Calculated properties

W3MoSe7Te in Cm, +3.38% shear strain between [001] and [010] by optB88-vdW -> theoretical min. direct gap 1.167 eV
3C-CSi by HSEsol -> theoretical min. direct gap 5.701 eV [experiment: smallest direct gap = 6.0 eV (cubic, 300 K)]
hexagonal BN by DFT-HSE06 -> theoretical min. direct gap 4.884 eV [experiment: BN (hexagonal layered, P63/mmc): smallest direct gap = 6.36 eV (film, 300 K, photocurrent excitation spectroscopy)]
Rb4PtPdC4 in P-3m1, +3% biaxial strain in the (0001) plane by PBE0@PBE -> theoretical min. direct gap 2.902 eV